DFT results

With HSE06 hybrid DFT, we obtain for ordered Sn$_{0.25}$Si$_{0.75}$ [Pm] a calculated minimum direct band gap of 0.732 eV.
With PBE+D3(BJ), we obtain for Ga4Se3S [P3m1] a calculated minimum direct band gap of 0.896 eV.
Calculations on gallium(III) phosphide with HSE06+D3(BJ) yield a calculated minimum direct band gap of 2.899 eV. As measured, GaP (F-43m) has a smallest direct gap of 2.8 eV (zincblende, Γ15v to Γ1c).
With r2SCAN meta-GGA, we obtain for rhombohedral LaAlO3 [R-3c] a calculated minimum direct band gap of 4.604 eV. Experimentally, it has a band gap of 5.6 eV (perovskite).
With HSE06@PBE, we obtain for lead hafnate [I4/m] (ε$_{biax}$ = +3% in the (001) plane) a calculated minimum direct band gap of 3.545 eV. In the lab, unstrained PbHfO3 (perovskite, Pbam) shows a band gap of 3.4 eV (optical measurement).
Calculations on CdI2-type hafnium disulphide with DFT-LDA yield a calculated minimum direct band gap of 1.563 eV.
Calculations on ordered Cd$_{0.5}$Zn$_{0.5}$Te [Pmn2$_{1}$] with GLLB-SC yield a calculated minimum direct band gap of 1.497 eV.
Calculations on mullite-type Bi$_{2}$Al$_{4}$O$_{9}$ (ε$_{biax}$ = +1% in the (001) plane) with GGA-PBEsol yield a calculated minimum direct band gap of 2.732 eV.
Calculations on Ga3AlPAs3 [Cm] with GGA-PBEsol yield a calculated minimum direct band gap of 0.906 eV.
Calculations on GeBi$_{2}$Sb$_{2}$Te$_{7}$ [P-3m1] with HSE06@PBE (remark: doubtful: the step to a band edge, which was taken from another method's bands, may not hold here) yield a calculated minimum direct band gap of 0.483 eV.
Calculations on SnZnO$_{2}$ [R3m] with DFT-LDA yield a calculated minimum direct band gap of 0.800 eV.
Calculations on Sr2ZrSnO6 [P4/mmm] with HSE06@PBE yield a calculated minimum direct band gap of 4.770 eV.
With HSE06@PBE, we obtain for ordered KTa$_{0.5}$Nb$_{0.5}$O$_{3}$ [P4/mmm] (pressurized to 15 GPa) a calculated minimum direct band gap of 3.964 eV.
With DFT-LDA, we obtain for Sc$_{2}$In$_{3}$GaN$_{6}$ [Cm] a calculated minimum direct band gap of 1.317 eV.
Calculations on ordered HfS$_{1.6}$Se$_{0.4}$ [P-3m1] with PBE0@PBE yield a calculated minimum direct band gap of 2.934 eV.
With GW (G0W0@PBE), we obtain for rutile GeO2 [P42/mnm] a calculated minimum direct band gap of 3.644 eV. Measurements on it find a band gap of 4.68 eV (rutile, 10 K, optical absorption).